Formula & Symmetry & Case & Method & Remark & Result & measured \\
\hline
Sb2S3 & C2/m & +1.5% biaxial strain in the (001) plane & vdW-DF-C09 & - & average volume per atom 23.4 Å³/atom & unstrained Sb2S3 (Pnma): volume 24.22 Å³/atom (128 K, diffraction) \\
ordered Pd2Ge0.5Si0.5 & C2/m, monoclinic & - & MACE-MPA-0 (machine-learned potential) & doubtful & incompressibility 129 GPa & - \\
ordered Ta0.5Nb0.5Si0.75Ge0.25 & Pm, monoclinic & - & PET-OMat-S (machine-learned potential) & - & average volume per atom 16.4 Å³/atom & - \\
YGa3O6 & R3 & -3% biaxial strain in the (0001) plane & r²SCAN+D3(BJ)-ATM & - & strain-induced change in total energy 26.65 meV/atom; mean biaxial stress (tension positive) -13.90 GPa & - \\